Simulation summary

According to r2SCAN meta-GGA, Zr4MoC5 in R-3m (uniaxially strained by +0.8% along [0001]) has a density of states within about 0.2 eV of the Fermi level of 0.215 states/eV per atom, an energy relative to the unstrained cell of 0.952 meV/atom and a uniaxial stress, positive in tension of 3.260 GPa.

According to rev-vdW-DF2, GaAlNSb in R3m has a density of states within about 0.2 eV of the Fermi level of 0.211 states/eV per atom and a mean Fermi velocity of 10.44 10⁵ m/s.

According to DFT (PBEsol), SiAl2 in I4/mmm has a density of states within about 0.2 eV of the Fermi level of 0.406 states/eV per atom.

According to DFT (PBE), WTi3Si3Ge in Pm has a density of states within about 0.2 eV of the Fermi level of 0.524 states/eV per atom.

According to DFT (PBEsol), AlB2N2P in Imm2 ((001) in-plane biaxial strain of -1.2%) has a density of states within about 0.2 eV of the Fermi level of 0.102 states/eV per atom, an energy relative to the unstrained cell of 3.810 meV/atom and a mean in-plane stress, positive in tension of -4.056 GPa.

According to DFT (PBEsol), Ti2Nb2CN3 in Pmmm (-1% biaxial strain in the (100) plane) (remark: doubtful: the k-mesh, or the interpolation on it, may be too coarse) has a density of states within about 0.2 eV of the Fermi level of 0.394 states/eV per atom.

According to DFT (PBE), cubic Laves phase yttrium dialuminide ((001) in-plane biaxial strain of +1%) has a density of states within about 0.2 eV of the Fermi level of 0.592 states/eV per atom, an energy relative to the unstrained cell of 2.332 meV/atom and a mean in-plane stress, positive in tension of 1.846 GPa.

According to LAK, KLiBr3 in R-3c has a density of states within about 0.2 eV of the Fermi level of 1.095 states/eV per atom.

According to LDA (VWN), AlP in P63/mmc (at 2 GPa, started as P63/mmc) (remark: doubtful) has a density of states within about 0.2 eV of the Fermi level of 0.079 states/eV per atom.

At the DFT (PBEsol) level, AgCuPtSn in F-43m shows a density of states within about 0.2 eV of the Fermi level of 0.326 states/eV per atom and a mean Fermi velocity of 10.08 10⁵ m/s.

According to DFT-LDA, LiHfZr2 in Pmm2 (pressure: 6 GPa) has a density of states within about 0.2 eV of the Fermi level of 1.131 states/eV per atom and a mean Fermi velocity of 2.698 10⁵ m/s.

According to DFT (PBEsol), NaIrSi3 in I4mm has a density of states within about 0.2 eV of the Fermi level of 0.359 states/eV per atom, a Drude plasma energy (mean over directions) of 5.310 eV, a Drude plasma energy (in the basal plane) of 5.845 eV, a Drude plasma energy (along c) of 4.035 eV, a resistivity times mean free path, ρλ (mean over directions) of 12.51 10⁻¹⁶ Ω m² and a resistivity times mean free path, ρλ (in the basal plane) of 10.38 10⁻¹⁶ Ω m².

At the PBEsol+D3(BJ) level, NaSb2 in Fd-3m (remark: doubtful) shows a density of states within about 0.2 eV of the Fermi level of 0.323 states/eV per atom.

According to DFT (PBEsol), B2 AlCo in Pm-3m has a density of states within about 0.2 eV of the Fermi level of 0.455 states/eV per atom and a mean Fermi velocity of 3.066 10⁵ m/s.

According to DFT (PBEsol), HfTiN in Cmmm (-1.5% uniaxial strain along [100]) has a density of states within about 0.2 eV of the Fermi level of 0.457 states/eV per atom, an energy relative to the unstrained cell of 3.525 meV/atom and a uniaxial stress, positive in tension of -5.477 GPa.

According to WC+SOC, CoTi in Pm-3m (cell parameters taken from CoFe) (remark: doubtful) has a density of states within about 0.2 eV of the Fermi level of 1.223 states/eV per atom and a largest spin moment on one atom of 0.000 μB.

At the LAK level, NiPd in R-3m shows a density of states within about 0.2 eV of the Fermi level of 1.022 states/eV per atom, a mean Fermi velocity of 3.492 10⁵ m/s, a spin polarisation near the Fermi level of -73.27 % and a largest spin moment on one atom of 0.928 μB.

At the RPBE level, SnTa2CGe2 in I-4m2 (remark: doubtful) shows a density of states within about 0.2 eV of the Fermi level of 0.620 states/eV per atom.

At the DFT (PBE) level, Heusler Co2FeSi shows a density of states within about 0.2 eV of the Fermi level of 0.869 states/eV per atom, a mean Fermi velocity of 2.739 10⁵ m/s, a spin polarisation near the Fermi level of -57.90 % and a largest spin moment on one atom of 2.651 μB. In experiments on it, the ordered moment is 2.6 μB (L2_1 full Heusler, for Fe, 300 K, XMCD at L2).

According to DFT (PBE), CoNiGe2 in Pmc2_1 ((100) in-plane biaxial strain of +1.5%) has a density of states within about 0.2 eV of the Fermi level of 0.414 states/eV per atom, an energy relative to the unstrained cell of 2.105 meV/atom and a mean in-plane stress, positive in tension of 1.453 GPa.

At the DFT (PBE) level, Cu in Fm-3m shows a density of states within about 0.2 eV of the Fermi level of 0.305 states/eV per atom, a mean Fermi velocity of 10.89 10⁵ m/s, a shear modulus (Hill average) of 50.42 GPa, a Young's modulus (Hill average) of 135.2 GPa, an elastic constant C11 of 175.8 GPa and an elastic constant C12 of 123.8 GPa. Experiment gives it a shear modulus of 45.4 GPa (polycrystal, 295 K, reviewed average of published measurements), a Young's modulus of 124 GPa (wire), a C11 of 170 GPa (fcc) and a C12 of 123 GPa (fcc, single crystal, 298 K).

At the r2SCAN meta-GGA level, Ta in Pm-3n shows a density of states within about 0.2 eV of the Fermi level of 0.761 states/eV per atom and an energy relative to the bcc structure of 12.76 meV/atom.

At the LAK level, ZrNbB4 in P6/mmm shows a density of states within about 0.2 eV of the Fermi level of 0.238 states/eV per atom.

According to DFT (PBEsol), NbSiC2 in P63mc (at 20 GPa) has a density of states within about 0.2 eV of the Fermi level of 0.401 states/eV per atom.